{"formula": "Cd5Zn3SSe7", "sg": "R3m, no. 160", "xc": "PET-OMat-S (machine-learned potential)", "bulk modulus [GPa]": 48}
{"formula": "Cr4ZnSiC2", "sg": "P-6m2", "xc": "SevenNet-l3i5 (machine-learned potential)", "elastic constant C44 [GPa]": 44.04}
{"formula": "B3 AlSb", "xc": "vdW-DF2", "shear modulus (Hill average) [GPa]": 26.73, "Young's modulus (Hill average) [GPa]": 65.49, "elastic constant C11 [GPa]": 64.99, "elastic constant C12 [GPa]": 27.06, "elastic constant C44 [GPa]": 33.64, "experiment": "shear modulus = 31.9 GPa, Young's modulus = 79.4 GPa (zincblende, isotropic polycrystal average), C11 = 89.39 GPa (sphalerite, 300 K, ultrasonic wave propagation), C12 = 44.27 GPa (single crystal, 300 K), C44 = 41.55 GPa (sphalerite, 300 K, ultrasonic wave propagation)"}
{"formula": "Fe3CoMn2", "sg": "P3m1", "xc": "BLYP", "remark": "doubtful: it includes the strain energy of another functional's geometry", "formation energy [eV/atom]": 0.2}
{"formula": "hexagonal Ta5Si3", "xc": "RPBE", "remark": "doubtful: it includes the strain energy of another functional's geometry", "formation energy [eV/atom]": -0.5, "experiment": "Ta5Si3 (I4/mcm): formation enthalpy = -335.4 kJ/mol"}
{"formula": "Pb2BiPO6", "sg": "P4/mmm", "xc": "MACE-MPA-0 (machine-learned potential)", "volume [Å³/atom]": 15}
{"formula": "GeSi3C3Sn", "sg": "R3m, no. 160", "case": "uniaxially strained by -0.5% along [1-100]", "xc": "PBEsol", "volume [Å³/atom]": 14}
{"formula": "NbCu5", "sg": "R-3c, no. 167", "xc": "RPBE", "calculated band gap [eV]": 0.0}
{"formula": "CaTlScN2", "sg": "R3m, no. 160", "xc": "PBEsol", "hole mass (harmonic mean over directions) [m_e]": 1.940}
{"formula": "Pb3Ti2SnO9", "sg": "P4/mmm, no. 123", "case": "pressure: 12 GPa", "xc": "PBEsol", "calculated band gap [eV]": 1.7}
{"formula": "Pb2SnTiO6", "sg": "P4/mmm, no. 123", "xc": "MACE-MPA-0 (machine-learned potential)", "volume [Å³/atom]": 13}
{"formula": "Ba3Re2MnO9", "sg": "P6_3/mmc, no. 194", "xc": "r2SCAN", "net magnetic moment [μB/atom]": 0.0}